Crystal, Symmetry, Case, experiment, Theory, Remark, Magnetic moment per atom [μB per atom]
gadolinium chromate(V) zircon, -, -, "saturation moment per atom = 1.312 μB (powder, 4 K, SQUID magnetometry at 9 T)", HSE12s, -, 1.33
Mn₃Fe₂Co₂ intermetallic, "R3m, no. 160", "(112̄0) surface plane, 4.8 Å film", -, DFT (PBEsol), doubtful, 0.38
RhCo₈ intermetallic, "I4/mmm, no. 139", "(1 0 0) surface plane, 7.5 Å film", -, DFT (r2SCAN), -, 1.78
MnPt4Pd3, I4/mmm, -, -, DFT (PBEsol), -, 0.59